Computed values

Q: What does WC give for Ga₅P₄As (I4̄)?
A: The calculated band gap is 1.43 eV.
As measured, Ga5P4As (alloy, F-43m) has a band gap of 2.2 eV (300 K).

Task: estimate the GGA-PBEsol result for L10 FeNi (+0.8% [001] uniaxial strain).
Answer: lowest optical phonon at the zone centre (negative if imaginary) 208.7 cm⁻¹

Task: estimate the GGA-PBEsol result for Al₄Ga₄P₇As (P3m1) (uniaxial [0001] strain of +1%, laterally clamped).
Answer: calculated band gap 1.01 eV

Task: estimate the rev-vdW-DF2 result for In₄GeTe₇ (P3̄m1).
Answer: energy of formation -0.21 eV/atom

Q: What does rev-vdW-DF2 give for a sheet of TiSnS2Se2?
A: The work function is 6.05 eV.

Task: estimate the GW (G0W0 from PBEsol) result for GaAlAs₂ (gallium aluminum arsenide) (P3m1).
Answer: calculated smallest direct gap 1.520 eV

Q: What does r²SCAN give for Ta₄VN₅ (tantalum vanadium nitride) (P6̄m2) ((0001) biaxial strain, ε = +1.6%)?
A: The density of states within about 0.2 eV of the Fermi level is 0.055 states/eV per atom, the energy relative to the unstrained cell is 13.04 meV/atom and the mean in-plane stress, positive in tension is 12.29 GPa.

Q: What does GGA-PBEsol give for the La-Zn compound LaZn₂ (P6/mmm) (strained +1.5% in shear between [11̄00] and [0001])?
A: The mean distance to the nearest neighbour is 2.827 Å, the shortest distance from La to its first shell of neighbours is 3.163 Å and the longest distance from La to its first shell of neighbours is 3.506 Å.

Q: What does PET-MAD-S 1.6+D3(BJ) (machine-learned potential) give for cubic perovskite CsCdF3 (Pm-3m) (-2% uniaxial strain along [110])?
A: The energy relative to the unstrained cell is 1.576 meV/atom and the uniaxial stress, positive in tension is -1.396 GPa.

Task: estimate the r2SCAN+rVV10 result for Pb₂SiGeN₄ (P3m1).
Answer: calculated smallest direct gap 1.899 eV

Task: estimate the r²SCAN result for Sn₅Si₃ (tin silicide) (P4̄3m) (remark: without LO-TO splitting).
Answer: top optical phonon 333 cm-1

Q: What does LDA give for ReHfS₂Se₂ (P6̄m2) (at the lattice parameters of MoReS₂Se₂)?
A: The density of states within about 0.2 eV of the Fermi level is 0.746 states/eV per atom and the largest spin moment on one atom is 0.000 μB.

Task: estimate the GGA-PBEsol result for the Rh-Cu compound RhCu (Pmma) (-1.2% [010] uniaxial strain).
Answer: density of states within about 0.2 eV of the Fermi level 1.337 states/eV per atom, mean Fermi velocity 2.514 10⁵ m/s, spin polarisation near the Fermi level -7.72 % and largest spin moment on one atom 0.588 μB

Task: estimate the GGA-PBEsol result for BaNa₂NCl (P4/mmm).
Answer: energy of formation -0.73 eV/atom

Q: What does GGA-PBE give for Zr6Co8Ni8Ga7 (Fm-3m)?
A: The calculated gap between filled and empty bands at the mesh's k-points, which can be wider than the band gap (0 if under 0.1 eV) is 0.00 eV.

Q: What does MACE-MPA-0 (machine-learned potential) give for Mo₂TaCN₂ (Amm2)?
A: The shear modulus (Hill average) is 160.3 GPa, the Young's modulus (Hill average) is 424.4 GPa, the Poisson's ratio (Hill average) is 0.324, the longitudinal speed of sound in a polycrystal is 7.465 km/s, the transverse speed of sound in a polycrystal is 3.808 km/s and the elastic Debye temperature is 583.1 K.

Q: What does PBE+D3(BJ) give for rock-salt NaBr (Fm-3m) (-2.4% biaxial strain in the (001) plane)?
A: The mean electron mass is 0.31 m_e.

Task: estimate the MACE-MPA-0 (machine-learned potential) result for Sc2InGaS6 (P-6m2) (remark: without LO-TO splitting).
Answer: top optical phonon 384 cm-1

Task: estimate the GFN1-xTB (tight binding) result for HfZr3S8 (P-42m) (at 6 GPa).
Answer: volume 19.3 Å³/atom

Task: estimate the LDA result for Mg₂ZnO₃ (magnesium zinc oxide) (P3̄m1).
Answer: calculated smallest direct gap 3.226 eV

Task: estimate the GGA-PBE result for SnSi₆C₇ (R3m).
Answer: hole mass (harmonic mean over directions) 0.619 m_e

Task: estimate the GGA-PBEsol result for Fe₆Al₂SnSi₃ (iron aluminum tin silicide) (P3m1).
Answer: calculated band gap 0.00 eV

Q: What does GGA-PBE give for manganese bismuth (P6₃/mmc)?
A: The density of states within about 0.2 eV of the Fermi level is 0.488 states/eV per atom, the mean Fermi velocity is 5.440 10⁵ m/s, the spin polarisation near the Fermi level is 5.80 % and the largest spin moment on one atom is 3.414 μB.
Measurements on it find an ordered moment of 4 μB (low-temperature phase, NiAs type, for Mn, 10 K, neutron diffraction).

Q: What does GGA-PBEsol give for an ultrathin sheet of V₂O₂ClBr?
A: The net moment is 0.67 μB/atom.

Task: estimate the GGA-PBEsol result for Au2Pb (Fd-3m) (+1.6% biaxial strain in the (001) plane, other dimensions held).
Answer: mean in-plane stress, positive in tension 3.388 GPa

Task: estimate the GGA-PBEsol result for SiGe₃O₈ (C2).
Answer: hole mass (harmonic mean over directions) 2.748 m_e

Q: What does GGA-PBEsol give for AgTe (F-43m)?
A: The volume is 29.8 Å³/atom.
Experimentally, AgTe (Pnma) has a volume of 25.74 Å³/atom (diffraction).

Task: estimate the GGA-PBEsol result for LiCaSb (P4/nmm) (+1% biaxial strain in the (001) plane) (remark: without LO-TO splitting).
Answer: top optical phonon 376 cm-1

Task: estimate the LDA result for the In-Ga-Bi compound InGaBi₂ (R3m) (+1.6% biaxial strain in (0001), no Poisson relaxation).
Answer: mean distance to the nearest neighbour 2.783 Å, shortest distance from In to its first shell of neighbours 2.872 Å and longest distance from In to its first shell of neighbours 2.899 Å

Task: estimate the GGA-PBE result for AlInGa₂O₆ (aluminum indium gallium oxide) (P3̄m1).
Answer: lattice constant a 3.244 Å, lattice constant c 12.10 Å, density 5.681 g/cm³, mean distance to the nearest neighbour 1.982 Å, shortest distance from Ga to its first shell of neighbours 1.873 Å and longest distance from Ga to its first shell of neighbours 2.020 Å

Task: estimate the PBE+U result for PbTi₂VO₇ (lead titanium vanadium oxide) (P2₁/m).
Answer: largest spin moment on one atom 1.050 μB

Q: What does GGA-PBEsol give for Si₃CSn₂ (P3m1)?
A: The energy of formation is 0.61 eV/atom.